DFT results

Compound & Symmetry & Case & Method & Remark & Result & experimental value \\
\hline
olivine Cd2GeO4 & - & geometry optimized with r2SCAN & LC-ωPBE & - & theoretical E_g 8.2 eV & band gap = 3.15 eV (indirect) \\
Na2SrGeS4 & R3c & - & BLYP & - & mean atomic volume 25 Å³ per atom & volume = 23.15 Å³/atom (296 K, diffraction) \\
gurimite (Ba3V2O8) & - & - & revPBE+D3 & - & maximum phonon frequency at Γ with the non-analytical term correction 908 cm⁻¹ & - \\
PrScO3 & Pnma & on the r2SCAN structure & DD-RSH-CAM & 4f levels left out & theoretical E_g 7.4 eV & band gap = 4.74 eV \\
Ba3Ta2Se9 & No. 14 & - & PBE0 & - & lattice parameter a 7.405 angstrom; b-axis lattice constant 12.546 angstrom; lattice constant c 17.809 angstrom; lattice parameter β 97.40 degrees & a = 7.358, b = 12.374, c = 17.593 Å (monoclinic Ba3TM2Se9 type, 273 K, single-crystal XRD, on the paper's own axes) \\
ferruccite (NaBF4) & - & - & PET-MAD (a learned potential that was trained on r²SCAN), at its own relaxed structure and not DFT's & - & ΔE_f -3.2 eV per atom & formation enthalpy = -1844.7 kJ/mol (298 K) \\
Gd2CuO4 & No. 139 & - & r²SCAN+D3 & - & ΔE_f -2.9 eV per atom & - \\
corundum-type Mg4Nb2O9 & - & - & LDA & - & ΔE_f -3.1 eV per atom & formation enthalpy = -4424 kJ/mol (powder, DSC heat of reaction of MgO with Nb2O5) \\
orthorhombic SrH2 & - & - & HSEsol & - & lattice parameter a 6.262 angstrom; b-axis lattice constant 3.810 angstrom; lattice constant c 7.212 angstrom & a = 6.382, b = 3.874, c = 7.322 Å (powder X-ray diffraction, on the paper's own axes) \\
defect chalcopyrite CdIn2Te4 & No. 82 & - & r²SCAN & - & lattice parameter a 6.359 angstrom; lattice constant c 12.573 angstrom & a = 6.205, c = 12.401 Å (X-ray diffraction) \\
vulcanite CuTe & - & - & SCAN & - & compressional wave velocity v_p 2.38 km/s; transverse sound velocity 1.37 km/s; Debye temperature θ_D 148 K & - \\
monoclinic KYbW2O8 & - & - & RPBE & - & magnetic moment per atom 0.1 μB per atom & - \\
tetragonal AgInSe2 & - & - & r²SCAN+rVV10 & - & mean atomic volume 28 Å³ per atom & volume = 27.27 Å³/atom (diffraction) \\
alpha-CoI2 & - & - & PBEsol & - & magnetic moment per atom 0.3 μB per atom & - \\
tetragonal MoSi2 & - & - & AM05 & - & lattice parameter a 3.182 angstrom; lattice constant c 7.811 angstrom & a = 3.2, c = 7.8 Å (tetragonal) \\
wurtz-stannite Cu2MgSiS4 & - & - & r²SCAN & - & lattice parameter a 7.538 angstrom; b-axis lattice constant 6.399 angstrom; lattice constant c 6.166 angstrom & a = 7.563, b = 6.448, c = 6.179 Å (single crystal, single-crystal X-ray diffraction, on the paper's own axes) \\
trigonal Li2ZrF6 & - & - & r²SCANh & without LO-TO splitting & top zone-centre optical mode 585 cm⁻¹ & - \\
Re4Si7 & Cm & - & r²SCAN0 & - & theoretical E_g 1.1 eV & ReSi1.75 (alloy, triclinic, P1): band gap = 0.15 eV (298 K, indirect, optical measurements) \\
CdI2-type GeI2 & No. 164 & - & r²SCAN & - & ΔE_f -0.3 eV per atom & formation enthalpy = -92 kJ/mol, or -0.318 eV/atom (298 K) \\
Y3Fe5O12 garnet & - & - & r²SCANh & - & theoretical minimum direct band gap 2.88 eV & band gap = 3.0 eV \\
K2Sn2S5 & No. 15 & - & PBE0 & - & theoretical E_g 3.1 eV & band gap = 2.36 eV (monoclinic) \\
Cs2W3O9(TeO3) & No. 173 & - & PBE0 & - & theoretical minimum direct band gap 4.89 eV & - \\
zinc-blende InAs & F-43m & - & r²SCAN+D3 & - & isotropic modulus of rigidity 29.0 GPa; isotropic modulus of elasticity E 75.0 GPa; Poisson's ratio (polycrystalline average) 0.291; elastic modulus C11 84.7 GPa; elastic modulus C12 47.4 GPa; elastic modulus C13 47.4 GPa & shear modulus = 29.5 GPa (isotropic average of measured elastic constants), Young's modulus = 74 GPa, Poisson's ratio = 0.3, C11 = 86.5 GPa, C12 = 45.26 GPa (zinc blende, 300 K) \\
KIn(TeO3)2 & No. 62 & - & optB88-vdW & - & lattice parameter a 13.298 angstrom; b-axis lattice constant 5.917 angstrom; lattice constant c 8.207 angstrom & a = 13.304, b = 5.834, c = 8.251 Å (298 K, diffraction, on the paper's own axes) \\
SrHI3O9 & P21/c & - & revPBE & it relaxed far from the starting structure & ΔE_f -0.7 eV per atom & - \\
ZrSe3 & No. 11 & - & RPBE & - & ΔE_f -1.0 eV per atom & - \\
CsH2PO4 & No. 11 & - & rVV10 & - & compressional wave velocity v_p 3.56 km/s; transverse sound velocity 1.87 km/s; Debye temperature θ_D 246 K & - \\
melilite-type Sr2CdGe2OS6 & - & - & BEEF-vdW & - & mean atomic volume 25 Å³ per atom & - \\
C14 HfAl2 & - & - & PBE & - & lattice parameter a 5.254 angstrom; lattice constant c 8.705 angstrom & a = 5.23, c = 8.651 Å (Zn2Mg type) \\
geikielite (MgTiO3) & No. 148 & - & r²SCAN+rVV10 & - & isotropic modulus of rigidity 96.6 GPa; isotropic modulus of elasticity E 246 GPa; Poisson's ratio (polycrystalline average) 0.275; elastic modulus C11 350 GPa; elastic modulus C12 149 GPa; elastic modulus C13 95.3 GPa & - \\
RhSn2 & No. 140 & - & r²SCAN & - & binding energy per atom relative to free atoms 4.34 eV per atom & - \\
CaMgSi & No. 62 & - & BLYP & - & ΔE_f -0.5 eV per atom & - \\